crystal & symmetry & case & method & calculated bandgap energy [eV] & measured \\
\hline
AuAg2Sn & I-4m2 & (100) surface, 8.6 Å film & DFT-PBEsol & 0.0 & - \\
Co$_{2}$ZnGe & P4/mmm & (110) face, t$_{film}$ = 4.0 Å & DFT-r2SCAN & 0.0 & - \\
Sn2HgBi2 & P-1 & - & DFT (LDA) & 0.0 & - \\
calcium copper oxychloride (Ca$_{2}$CuO$_{2}$Cl$_{2}$) & I4/mmm & - & DFT-HSE06 & 0.0 & optical gap 2.04 eV (charge-transfer peak in steady-state reflectivity at room temperature) \\